Calculated properties

Compound & Symmetry & Case & Method & Remark & Result & observed \\
\hline
Hf2As2Se & P-3m1 & - & HSEsol & doubtful: the gap is so narrow that the bands may be crossed or inverted & calculated minimum vertical band gap 0.739 eV & - \\
Ti$_{2}$NbAl$_{5}$ & I4/mmm & - & LDA & - & E$_{form}$ -0.40 eV per atom & - \\
NiCu & Pm-3m & - & PBEsol+SOC & - & density of electronic states g(E) within roughly 0.2 eV on either side of the Fermi level 1.553 states/eV per atom; max. atomic spin moment m$_{s}$ 0.203 μ_B; magnitude of the largest atomic orbital magnetic moment 0.026 μ_B & - \\
Ta$_{5}$Pt$_{3}$ & Cmmm & - & PBEsol & - & minimum optical phonon frequency ω$_{min}$ at the Γ point (imaginary modes negative) 62.52 1/cm; electron-phonon coupling strength λ 0.741; electronic mean free path ℓ at 300 K 2.913 nm & - \\
CrTiAs$_{2}$ & P$\bar{3}$m1 & - & optPBE-vdW & - & cell volume per atom 17.2 Å3/atom & - \\
MoTi & Pm$\bar{3}$m & - & RPA@r2SCAN & - & E$_{form}$ 0.02 eV per atom & - \\
Hf$_{2}$WN$_{3}$ & I4/mmm & - & LDA & - & E$_{form}$ -1.56 eV per atom & - \\
Zn$_{3}$CdSSe$_{2}$Te & P1 & +0.8% uniaxial deformation along [001] & PBEsol & - & calculated E$_{gap}$ 0.93 eV & - \\
MnCoRuSn & Pmmm & - & PBEsol & - & density of electronic states g(E) within roughly 0.2 eV on either side of the Fermi level 0.578 states/eV per atom; average electron speed at the Fermi level 2.076 10⁵ m/s; electron spin polarization in an energy window around E$_{F}$ 75.02 %; Hill-averaged shear modulus G$_{H}$ 89.89 GPa; Young's modulus (Voigt–Reuss–Hill average) 234.8 GPa; max. atomic spin moment m$_{s}$ 3.300 μ_B & - \\
germanium(IV) selenide & P6$_{3}$mc & constrained to the SnSe$_{2}$ lattice & r2SCAN+rVV10 & without LO-TO splitting & highest-frequency Γ mode without LO–TO splitting 271 1/cm & - \\
In$_{4}$BiSb$_{3}$ & P$\bar{4}$3m & - & r2SCAN & - & cell volume per atom 36.1 Å3/atom & - \\
Cu2ScAlCl8 & C2 & - & r2SCAN+D3(BJ) & - & static dielectric constant ε$_{0}$ 4.9 & - \\
CdZn$_{2}$Te$_{3}$ & Cc & (001) biaxial strain, ε = -1.5% & bond-order (force field) & - & cell volume per atom 28.9 Å3/atom & - \\
Y$_{3}$Ru$_{2}$Au & P4/mmm & +1.5% uniaxial deformation along [100] & HSE06 & - & calculated E$_{gap}$ 0.00 eV & - \\
strontium monotelluride & Pm$\bar{3}$m & constrained to the BaTe lattice & PBE0 & - & calculated minimum vertical band gap 1.872 eV & unstrained SrTe (Fm-3m): smallest direct gap 3.6 eV (optical spectroscopy) \\
TiZrSnS$_{2}$Se$_{4}$ & Cm & - & PET-OMat-S (machine-learned potential) & doubtful: it includes the strain energy of another functional's geometry & E$_{form}$ -0.93 eV per atom & - \\
Tl$_{2}$Au$_{4}$SbBi & Fmmm & - & HSE06 & doubtful & density of electronic states g(E) within roughly 0.2 eV on either side of the Fermi level 0.326 states/eV per atom & - \\
TiAg2In & F-43m & - & PBEsol & - & minimum optical phonon frequency ω$_{min}$ at the Γ point (imaginary modes negative) 122.6 1/cm; electron-phonon coupling strength λ 0.347; electronic mean free path ℓ at 300 K 4.819 nm & - \\
WMo$_{5}$ & P$\bar{3}$m1 & - & PBEsol & - & cell volume per atom 15.4 Å3/atom & - \\
Pt$_{3}$Si$_{2}$ & Cmcm & - & PBEsol & - & cell volume per atom 14.8 Å3/atom & - \\
calcium fluorotitanate & Fm$\bar{3}$m & - & HSE06 & - & cell volume per atom 17.6 Å3/atom & CaTiF6 (R-3m): volume 16.99 Å³/atom (diffraction) \\
Ni$_{2}$AuPb & Fm$\bar{3}$m & - & PET-OMAD-S (machine-learned potential) & - & B$_{0}$ 148 GPa & - \\
ZrNbAl$_{4}$ & F$\bar{4}$3m & - & PBEsol & - & E$_{form}$ -0.41 eV per atom & - \\
CaAgTeCl & R$\bar{3}$m & - & PET-OMat-S+D3(BJ) (machine-learned potential) & - & second-order elastic constant C$_{44}$ 10.31 GPa; Poisson's ratio ν$_{H}$ in the Hill approximation 0.381 & - \\
Ni5GaAs & P4/mmm & - & HSE06 & doubtful: it includes the strain energy of another functional's geometry & E$_{form}$ -0.34 eV per atom & - \\
MgGa2Se4 & Fd-3m & - & AM05 & - & cell volume per atom 22.8 Å3/atom & - \\
LaPdNiZn & R3m & - & vdW-DF & - & cell volume per atom 20.5 Å3/atom & - \\
W$_{2}$TaAl & P4$_{2}$/mmc & - & EAM (force field) & - & cell volume per atom 17.3 Å3/atom & - \\
Ba$_{2}$Pt$_{2}$RhAuB$_{4}$ & C222 & - & PBEsol & without LO-TO splitting & highest-frequency Γ mode without LO–TO splitting 574 1/cm & - \\
ScAgCuIn & F-43m & - & LDA (VWN) & - & density of electronic states g(E) within roughly 0.2 eV on either side of the Fermi level 0.395 states/eV per atom; average electron speed at the Fermi level 5.953 10⁵ m/s & - \\
beta-tantalum hemihydride & C222 & - & vdW-DF-cx & - & cell volume per atom 12.8 Å3/atom & - \\
Sn3S2Se4 & P-3m1 & +4.5% biaxial strain in the (0001) plane & LDA & - & calculated E$_{gap}$ 0.21 eV & - \\